First-principles data

With r2SCAN, we obtain for monoclinic Cs4Ni2O5 (C2/m) a net spin moment of 0.00 μ_B/atom.
Calculations on full-Heusler Fe2NbAl with r2SCAN yield a net spin moment of 0.00 μ_B/atom.
With PBEsol, we obtain for tetragonal CaHg2CdF6 (P4/nmm) an E_f of -2.28 eV per atom.
Measurements on LiClO4 (Pnma) find a formation enthalpy of -381 kJ/mol, or -0.6581 eV/atom (298.15 K, evaluated thermochemical table). With r2SCAN, we obtain for tetragonal lithium perchlorate (I-4) an E_f of -0.64 eV per atom.
Calculations on CrClF2 (I41/amd) with r²SCAN+U yield a maximum altermagnetic splitting ΔE_max of 0.31 eV, an average altermagnetic spin splitting of 0.074 eV and an altermagnetic (AM) stabilisation energy ΔE = min(E_non-AM) − min(EAM) of 9.1 meV per magnetic atom.
Calculations on rhombohedral Li2FeCrO4 (R-3m) with r²SCAN+U yield a theoretical density of 4.31 g/cm^3.
Calculations on orthorhombic sodium ferrite (Pna2_1) (transition: Néel) with r²SCAN linear response yield a molecular-field Néel point from a linear-response calculation of 1522 K, a paramagnetic Curie temperature θp from linear-response theory of -1442 K, a magnon bandwidth from linear-response theory of 173 meV and a magnon velocity vm calculated by the linear-response method of 51.9 km/s.
Calculations on monoclinic Ho2Lu4O9 (Cm) with r2SCAN yield an average volume per atom of 13.1 Å3/atom.